DFT results

With optB88-vdW, we obtain for indium monosulfide (InS) (Fm-3m) an atomic volume of 23.0 Å³/atom. When InS (Pnnm) is measured, the volume is 23.29 Å³/atom (diffraction).

With LDA, we obtain for half-Heusler titanium cobalt antimonide an atomic volume of 16.0 Å³/atom.

With GGA-PBEsol, we obtain for Zn<sub>3</sub>SeTe<sub>2</sub> (Imm2) an atomic volume of 26.0 Å³/atom.

With r²SCAN, we obtain for NaPrSe2 (R-3m) an atomic volume of 27.5 Å³/atom.